Calculated properties

tetragonal BaAu₂B₂ [I4/mmm] was studied in MS2 (remark: doubtful: it includes the strain energy of another functional's geometry), where its ΔHf equals 0.33 eV atom⁻¹.
tetragonal cadmium germanium nitride (CdGeN₂) [I-42d] was studied in PBEsol+D3(BJ), where its ΔHf equals -0.15 eV atom⁻¹.
tetragonal MgCdSSe [P4/mmm] was studied in PET-MAD-S 1.6 (machine-learned potential), where its ΔHf equals -1.10 eV atom⁻¹.
Within PBEsol, trigonal Nb₃VGa₂C₂ [P3m1] is found to have a ΔHf of -0.59 eV atom⁻¹.
Within WC, cubic ScPtCuZn [F-43m] (remark: doubtful: it includes the strain energy of another functional's geometry) is found to have a ΔHf of -0.62 eV atom⁻¹.
Within LDA, Cd2Pt3Si [R-3m] (remark: doubtful: it includes the strain energy of another functional's geometry) is found to have a ΔHf of -0.46 eV atom⁻¹.
tetragonal Mn₅CoPt₂ [I4/mmm] was studied in SevenNet-l3i5 (machine-learned potential), where its ΔHf equals -0.07 eV atom⁻¹.
tetragonal Ti₄Cr [I4/m] was studied in RPA@r2SCAN, where its ΔHf equals 0.07 eV atom⁻¹.
Within r2SCAN, AgAlSiTeSe3 [P1] is found to have a ΔHf of -0.54 eV atom⁻¹.
trigonal SrGe₂Se₃ [P-3m1] was studied in PBEsol, where its ΔHf equals -0.78 eV atom⁻¹.
Within mBEEF, rhombohedral PdPtH₆ [R-3] is found to have a ΔHf of 0.10 eV atom⁻¹.
Within vdW-DF-cx, orthorhombic dimagnesium titanate (Mg₂TiO₄) [Pbam] (remark: doubtful: it includes the strain energy of another functional's geometry) is found to have a ΔHf of -3.02 eV atom⁻¹. Experimentally, Mg2TiO4 (alloy, Fd-3m) has a formation enthalpy of -2163 kJ/mol (298 K, quoted from thermochemical tables).